We ran PET-OMAD-S (machine-learned potential) on ordered Si0.5Sn0.5 [Cm] (-2% biaxial strain parallel to (010)) and found that its volume is 26.1 Å3/atom. When WC-type molybdenum mononitride [P-6m2] (+2.4% biaxial strain parallel to (0001)) is calculated with PBEsol, the volume is 10.2 Å3/atom. When unstrained MoN (P63mc) is measured, the volume is 10.01 Å³/atom (diffraction). We ran LDA on MoNiSi [F-43m] and found that its volume is 13.8 Å3/atom. When Zn3HgSeSTe2 [P3m1] is calculated with PBEsol, the volume is 25.8 Å3/atom. When MgMnZr2O6 [R3] is calculated with PBE+U, the volume is 12.2 Å3/atom. When FeNiS4 [P2/m] (-0.5% strain applied along the [100] axis) is calculated with LDA, the volume is 13.4 Å3/atom. When IrPt3GeSi3 [Pm] is calculated with SevenNet-0 (machine-learned potential), the volume is 15.6 Å3/atom. We ran PBEsol on SrSnO3 (strontium tin oxide) [Imma] (-1.5% biaxial strain parallel to (001)) and found that its volume is 13.0 Å3/atom. As measured, unstrained SrSnO3 (Pnma) has a volume of 13.07 Å³/atom (diffraction). We ran LDA on wurtzite boron nitride (+1% biaxial strain parallel to (10-10)) and found that its volume is 5.9 Å3/atom. Experimentally, unstrained BN (F-43m) has a volume of 5.91 Å³/atom (diffraction). We ran PBE on Si5GeN8 [Pm] and found that its volume is 11.0 Å3/atom. When NaCdO2 [R-3m] is calculated with SevenNet-l3i5 (machine-learned potential), the volume is 13.4 Å3/atom. We ran LDA on rock-salt carborundum [Fm-3m] and found that its volume is 8.1 Å3/atom. When SiC (R3m) is measured, the volume is 10.33 Å³/atom (diffraction).